{"compound": "D019 AlZr₃", "method": "SG4", "atomic volume [Å³/atom]": 20.5, "experimental value": "AlZr3 (Pm-3m): volume 21.18 Å³/atom (diffraction)"}
{"compound": "AgCuAl₂S₄", "space_group": "I4̄2m, No. 121", "method": "HISS", "atomic volume [Å³/atom]": 19.8}
{"compound": "TaNiSi", "space_group": "F-43m", "system": "-1% biaxial strain in the (001) plane", "method": "HISS", "frequency of the lowest Γ-point optical mode (negative values denote imaginary frequencies) [cm⁻¹]": 246.4}
{"compound": "AlBP2", "space_group": "R3m", "system": "+3.6% shear strain between [1-100] and [0001]", "method": "DFT-LDA", "remark": "doubtful: the gap is so narrow that the bands may be crossed or inverted", "calculated lowest direct bandgap [eV]": 1.454}